[DFT (PBEsol)] PdSeS [P2₁2₁2₁], carriers: electrons, per-atom: 0.1: superconducting T_c for n-type doping of 0.1 electrons/atom = 22.4 K, T_c (anisotropic, 0.1 e⁻/atom doping) = 23.2 K, λ at an electron doping of 0.1 e/atom = 2.03, logarithmically averaged phonon energy ħω_log with 0.1 added electrons per atom = 10.1 meV
[r2SCAN+rVV10] silver indium gallium selenide Ag₂InGaSe₄ [I-4]: magnetic moment = 0.0 Bohr magnetons per atom
[r2SCANh] Ba2BiNbO6 [R-3]: calculated VBM–CBM gap = 3.1 eV; vs experiment: Ba2BiNbO6 (double perovskite, R-3): band gap 2.8 eV (film, 300 K, UV-vis-NIR absorption)
[r2SCAN+rVV10] potassium copper telluride K₂Cu₅Te₅ [Cmcm]: magnetic moment = 0.0 Bohr magnetons per atom
[r2SCAN+rVV10] Sr2GaGeN [P21/m]: volume per atom = 23 Å³ per atom
[Boltzmann equation in r2SCAN, with Sb's mass set to 180.9] DySbO₄ [P-1], temperature: 300, mass of: Sb, mass: 180.9: coherence fraction κ_C/(κ_P + κ_C) at 300 K from r2SCAN BTE calculations with one element's mass modified = 6.21 %, four-phonon contribution to the total scattering rate of heat-carrying phonons at 300 K with one element's mass modified (BTE, r2SCAN) = 5.6 %, Λ_50 at 300 K (phonon BTE, r2SCAN, mass of one element changed) = 43.1 nm, lattice thermal conductivity along the a axis at 300 K from the Boltzmann transport equation in r2SCAN with the atomic mass of one element changed = 6.46 W/m-K, κ_l,b (300 K, BTE, r2SCAN, mass substitution on one element) = 6.09 W/m-K, c-axis lattice thermal conductivity at 300 K from the Boltzmann transport equation in r2SCAN with the atomic mass of one element altered = 4.15 W/m-K
[r2SCAN+rVV10] mercury beryllium selenide Hg₄BeSe₅ [I-4]: volume per atom = 26 Å³ per atom
[r2SCAN meta-GGA] titanium nitride Ti₄N₅ [I4/m], wavelength: 633, thickness: 10: a* value = -2, yellowness (b*) = 6, CIE 1976 a,b chroma = 6, solar absorptance of a flat surface = 60 %, luminous transmittance in daylight (10 nm film) = 36 %, width of the energy window where the principal components of Re ε differ in sign = 0.00 eV
[HSE06 hybrid DFT] AgZnGaS3 [Cm]: calculated VBM–CBM gap = 1.9 eV
[r2SCAN+U] MnSn(PO4)2 [P21/m], (010) surface: ionisation energy = 6.9 eV
[r2SCAN+rVV10] PbCu₂CdTe₃Se [Cm]: ΔE_f = -0.2 eV/atom
[r2SCAN meta-GGA] chalcopyrite zinc tin arsenide, (001) surface: E_surf = 0.7 J m⁻²
[HSE06+D3] CdIn₄As₄Se [R3m]: calculated direct gap E_g^dir = 0.58 eV, calculated E_g (with SOC) = 0.45 eV, mass per unit volume = 5.75 g cm⁻³, signed distance to the hull of all other phases (positive above) = 10 meV/atom
[r2SCAN+rVV10] Sc-Co-In compound Sc₂CoIn [P4/mmm]: mass per unit volume = 5.80 g cm⁻³, signed distance to the hull of all other phases (positive above) = -10 meV/atom, cohesive energy = 4.49 eV/atom
[r2SCAN+DMFT at 600 K, paramagnetic, with an assumed rate for phonons] cubic perovskite strontium chromite [Pm-3m]: DMFT-calculated specific electrical resistance at 600 K = 250 μΩ·cm
[Meep, on r2SCAN] LaCdGa [P63/mmc]: wire-grid polarizer extinction ratio at 365 nm = 25.0 dB, WGP transmittance at 365 nm = 65 %
[r2SCAN meta-GGA] TlTiSbO6 [P312]: κ_ph,a (300 K, r2SCAN BTE) = 6.66 W/m-K, κ_ph(300 K) parallel to b from the Peierls–Boltzmann equation at the r²SCAN level = 6.66 W/m-K, r2SCAN BTE lattice thermal conductivity along c at 300 K = 6.04 W/m-K, phonon mean-free-path at a normalised accumulated thermal conductivity of 0.5 at 300 K (Peierls–Boltzmann equation, r²SCAN) = 35.5 nm, Tr(κ_L)/3 of the isotopically pure material at 300 K (BTE, r2SCAN functional) = 6.47 W/m-K, 4ph scattering rate Γ_4ph normalised by the total rate for heat-carrying modes at 300 K (BTE with r2SCAN force constants) = 5.7 %
[r2SCAN+U] Cu5O2(AsO4)2 [P-1]: absolute ratio of negative- to positive-Grüneisen mode contributions to thermal expansion at 300 K, calculated with r²SCAN+U = 0.00 %, α_V/3 (r2SCAN+U, full QHA, 300 K) = 11.2 ppm/K, Young's modulus times the square of the r2SCAN+U mean linear thermal expansion coefficient at 300 K = 12.7 J/(m³ K²)
[HSE06 hybrid DFT] lithium lanthanum iron oxide Li₃La₇Fe₂O₁₆ [Cm]: calculated direct gap E_g^dir = 3.37 eV, calculated E_g (with SOC) = 3.31 eV
[r2SCAN, from the optical spectrum] zirconium tantalum nitride ZrTa₂N₄ [C2/m]: intraband plasma frequency = 4.68 eV
[a fit to the RPA's screening (on r2SCAN's bands)] silver zinc gallium sulfide AgZn₃GaS₅ [P1]: screening parameter = 1.28 Å⁻¹
[G0W0 with the Wannier-Mott model (from r2SCAN)] MgCd2S3 [Cmc21] (remark: with the binding by the Wannier-Mott model): calculated optical bandgap at the G0W0/BSE level = 3.35 eV, lowest direct exciton energy (G0W0+BSE) = 3.35 eV
[r2SCAN+U] calcium magnesium oxide [R-3m], temperature: 300: maximum directional κ_L at 300 K from the r2SCAN+U phonon Boltzmann transport equation = 16.27 W/m-K, average κ_L at 300 K without isotope scattering (r2SCAN+U, phonon BTE) = 15.28 W/m-K, r2SCAN+U BTE 4ph share of heat-carrying phonon scattering at T = 300 K = 10.7 %, Λ_50 (r2SCAN+U phonon BTE, 300 K) = 18.2 nm, lattice thermal conductivity along the a axis at 300 K from the Boltzmann transport equation with r2SCAN+U = 14.03 W/m-K, b-axis κ_L at 300 K from the phonon BTE with r2SCAN+U = 14.03 W/m-K
[r2SCANh] Ag₂HgGeTeS₃ [P1]: calculated direct gap E_g^dir = 1.32 eV, calculated E_g (with SOC) = 1.28 eV, mass per unit volume = 5.90 g cm⁻³, signed distance to the hull of all other phases (positive above) = 36 meV/atom